According to r2SCAN, the point defect Cr$_{Ta}$ in Ba$_2$LaTaO$_6$ (R-3) (substitution level 1/4) has a calculated widest gap near the Fermi level of 0.926 eV and a calculated gap between filled and empty levels of 0.573 eV.
According to LDA, the point defect Ge$_{Al}$ in H$_6$AlO$_4$I (C2/c) (substitution level 1/4) (remark: doubtful) has a calculated widest gap near the Fermi level of 2.594 eV.
According to HSE06, S substituting for O (site 4 of 4) in MgO8Cl2 (P21/c) (1 in 32) has a calculated widest gap near the Fermi level of 5.199 eV and a calculated gap between filled and empty levels of 5.199 eV.
According to DD-r²SCANH, the point defect V$_{Sc}^{0}$ (site 1 of 2) in YScAlN$_3$ (P3m1) (simulation box of 48 atoms) (remark: doubtful: the moment doesn't fit the electron count, so bands are partly filled on this k-mesh) has a calculated widest gap near the Fermi level of 0.461 eV, a calculated gap between filled and empty levels of 0.000 eV, a net spin moment of the cell of 1.5 μB and a largest spin moment on one atom of 0.193 μB.
In experiments on undoped ZnV2O6 (C2/m), the band gap is 2.09 eV (powder, diffuse reflectance). At the r2SCAN level, the point defect Vac$_{O}^{0}$ (2-fold site) in zinc metavanadate (ZnV$_2$O$_6$) (Amm2) (simulation box of 36 atoms) shows a calculated widest gap near the Fermi level of 1.175 eV and a calculated gap between filled and empty levels of 0.000 eV.
According to HSE06, PtZnC4N4 (P42/mcm) has a calculated widest gap near the Fermi level of 5.507 eV and a calculated gap between filled and empty levels of 5.507 eV.
According to BEEF-vdW, the point defect V$_{S}^{0}$ (site 8 of 8) in MgHg$_2$Zn$_5$S$_8$ (P3m1) (simulation box of 48 atoms) has a calculated widest gap near the Fermi level of 0.951 eV and a calculated gap between filled and empty levels of 0.951 eV.
At the HSE06 level, the point defect Zr$_{V}$ in Rb$_2$VMnF$_6$ (Fm-3m) (substitution level 1/4) shows a calculated widest gap near the Fermi level of 2.521 eV, a net spin moment of the cell of 9 μB and a largest spin moment on one atom of 4.196 μB.
According to HSE06, MgAcReO$_6$ (P312) has a calculated widest gap near the Fermi level of 3.163 eV and a calculated gap between filled and empty levels of 3.163 eV.
According to HSE06, the point defect In$_{Ba}^{0}$ (site 2 of 2) in Ba$_3$In$_2$WO$_9$ (P-3m1) (simulation box of 45 atoms) has a calculated widest gap near the Fermi level of 1.752 eV, a calculated gap between filled and empty levels of 1.752 eV, a net spin moment of the cell of 1 μB and a largest spin moment on one atom of 0.207 μB.
At the r2SCAN level, Se substituting for Te (site 1 of 3) in Ag2SiTe3 (Cc) (1 in 18) shows a calculated widest gap near the Fermi level of 0.656 eV and a calculated gap between filled and empty levels of 0.656 eV.
When undoped SrTiO3 (perovskite, I4/mcm) is measured, the band gap is 3.26 eV (single crystal, 3 K, optical absorption). According to AM05+U, Pt substituting for Ti in tetragonal SrTiO3 (I4/mcm) (1 in 8) has a calculated widest gap near the Fermi level of 1.802 eV and a calculated gap between filled and empty levels of 1.802 eV.